DFT results

With DFT (PBEsol), we obtain for InGa2NSb2 (I-4m2, No. 119) a volume of 23.3 Å³ per atom.
Calculations on MnFe (P4/mmm) (+2.4% uniaxial strain along [001]) with MACE-MPA-0 (machine-learned potential) yield a lowest optical phonon at the zone centre (negative if imaginary) of 74.69 cm⁻¹.
Calculations on 27R-SiC (R3m, No. 160) with DFT (PBEsol) yield an energy of formation of -0.27 eV per atom. Experiment gives SiC (β, cubic, F-43m) a formation enthalpy of -65.3 kJ/mol (298 K).
Calculations on Sc3In2AlN6 (P3m1, No. 156) with PET-OMAD-S (machine-learned potential) yield an energy of formation of -1.17 eV per atom.
With DFT-LDA, we obtain for Pb2ZrSnO6 (P4/mmm, No. 123) (under 8 GPa pressure) a mean electron mass of 0.26 electron masses.
With revPBE, we obtain for WS3 (Pm-3m, No. 221) a calculated band gap of 0.00 eV.
With r2SCAN meta-GGA, we obtain for Ga4Al2P3As3 (P3m1, No. 156) (+0.5% [11-20] uniaxial strain) a volume of 21.6 Å³ per atom.
Calculations on Ta2Se5 (Cmmm, No. 65) (under 1 GPa pressure) with SevenNet-l3i5 (machine-learned potential) yield a volume of 27.7 Å³ per atom.
Calculations on Ba2TiSnO6 (Pmm2, No. 25) (-1.6% [001] uniaxial strain) with DFT (PBE) yield a mean electron mass of 0.34 electron masses.
With DFT (PBE), we obtain for BiGaS3 (R3c, No. 161) (under 0.5 GPa pressure) a calculated band gap of 0.91 eV.
With CHGNet 0.3.0 (machine-learned potential), we obtain for SrCeO3 (P3m1, No. 156) ((0001) in-plane biaxial strain of +0.8%) a volume of 15.9 Å³ per atom.
With DFT (PBEsol), we obtain for Fe3CoPtNi (P4mm) an energy of formation of -0.04 eV per atom.
With PBE+D3(BJ), we obtain for HfTiI8 (P2) a volume of 38.1 Å³ per atom.
With HSE06@PBE, we obtain for alpha-quartz-type GaAsO4 (P3121) a calculated band gap of 5.14 eV.
With HSE03, we obtain for ZrCl4 (P2/c) a calculated band gap of 4.58 eV.
Calculations on Cu2ScGaO4 (P-3m1, No. 164) with r2SCAN meta-GGA yield a bulk modulus of 157 GPa.
With DFT-LDA, we obtain for Na2Zn3Te4 (P-43m, No. 215) ((111) in-plane biaxial strain of -0.5%) a mean electron mass of 0.09 electron masses.
With PBE+D3, we obtain for AlBNAs (P-6m2) an energy of formation of -0.20 eV per atom.
Calculations on Ni11Ge2Te4 (P4mm) (at 8 GPa) with rVV10 yield a volume of 14.7 Å³ per atom.
With rigid-ion Morse (force field), we obtain for Ruddlesden–Popper Sr3Ti2O7 (-0.8% [110] uniaxial strain) a volume of 13.1 Å³ per atom. Experimentally, unstrained Sr3Ti2O7 (I4/mmm) has a volume of 12.92 Å³/atom (diffraction).
With DFT-LDA, we obtain for GaP (P6_3/mmc, No. 194) a density of states within about 0.2 eV of the Fermi level of 0.359 states/eV per atom, a mean Fermi velocity of 7.773 10⁵ m/s and an energy relative to the wurtzite structure of 381.8 meV/atom.
Calculations on rhombohedral Sb (R-3m) (-1.5% biaxial strain in the (0001) plane) with DFT (PBEsol) yield a lattice constant a of 4.262 Å, a lattice constant c of 11.25 Å, a density of 6.858 g/cm³, a mean distance to the nearest neighbour of 2.917 Å, a shortest distance from Sb to its first shell of neighbours of 2.917 Å and a longest distance from Sb to its first shell of neighbours of 3.289 Å. In the lab, unstrained Sb (A7, R-3m) shows a = 4.301, c = 11.222 Å (hexagonal axes). In the lab, unstrained Sb (rhombohedral, R-3m) shows a density of 6.7 g/cm³ (293 K).
Calculations on Sr3P4 (Fdd2) with MACE-MPA-0 (machine-learned potential) yield an energy of formation of -0.94 eV per atom.
With DFT (PBEsol), we obtain for Pr3InN (Pm-3m, No. 221) ((001) in-plane biaxial strain of -1.6%) a volume of 22.4 Å³ per atom. In the lab, unstrained Pr3InN (Pm-3m) shows a volume of 25.14 Å³/atom (diffraction).